Simulation summary

CrB-type ZrSi by GGA-PBEsol => density of states within about 0.2 eV of the Fermi level 0.283 states/eV per atom
1T-TaS$_2$, at p = 2 GPa by PBE+D3(BJ) => density of states within about 0.2 eV of the Fermi level 0.446 states/eV per atom, mean Fermi velocity 5.826 10⁵ m/s, Drude plasma energy (mean over directions) 5.002 eV, Drude plasma energy (in the basal plane) 5.757 eV, Drude plasma energy (along c) 2.960 eV, resistivity times mean free path, ρλ (mean over directions) 12.39 10⁻¹⁶ Ω m²; vs experiment: TaS2 (P63/mmc): plasma energy 2.98 eV (roughly, in the basal plane, from the integrated optical conductivity, on a single crystal); TaS2 (P63/mmc) at ambient pressure: plasma energy 2.98 eV (single crystal, in the basal plane, in-plane reflectivity)
trigonal PdNi$_2$ in No. 164 by WC (remark: doubtful: the cell isn't fully relaxed) => density of states within about 0.2 eV of the Fermi level 1.160 states/eV per atom, mean Fermi velocity 2.797 10⁵ m/s, largest spin moment on one atom 0.001 μB
monoclinic PtCoSi$_2$ in No. 11, in the PtPdSi$_2$ lattice by GGA-PBE => density of states within about 0.2 eV of the Fermi level 0.336 states/eV per atom
hcp Pd in No. 194 by r²SCAN => density of states within about 0.2 eV of the Fermi level 2.309 states/eV per atom
tetragonal TiVCN in No. 123 by AM05 => density of states within about 0.2 eV of the Fermi level 0.521 states/eV per atom, mean Fermi velocity 4.993 10⁵ m/s
TaN in Fm-3m, on the lattice of ZrN by GGA-PBEsol => density of states within about 0.2 eV of the Fermi level 0.459 states/eV per atom, mean Fermi velocity 8.787 10⁵ m/s
tetragonal CuInSn in No. 107 by r²SCAN (remark: doubtful) => density of states within about 0.2 eV of the Fermi level 0.464 states/eV per atom, mean Fermi velocity 9.718 10⁵ m/s
CuGaTe$_2$, sheet by PBE+D3 => density of states within about 0.2 eV of the Fermi level 0.635 states/eV per atom
MoSSe, sheet, in the ZrSSe lattice by GGA-PBE (remark: doubtful) => density of states within about 0.2 eV of the Fermi level 0.890 states/eV per atom
D022 NbAl$_3$ in No. 139, at p = 3 GPa by GGA-PBEsol => density of states within about 0.2 eV of the Fermi level 0.133 states/eV per atom
hexagonal Mn$_3$Ir in No. 194 by PBE+SOC => density of states within about 0.2 eV of the Fermi level 1.095 states/eV per atom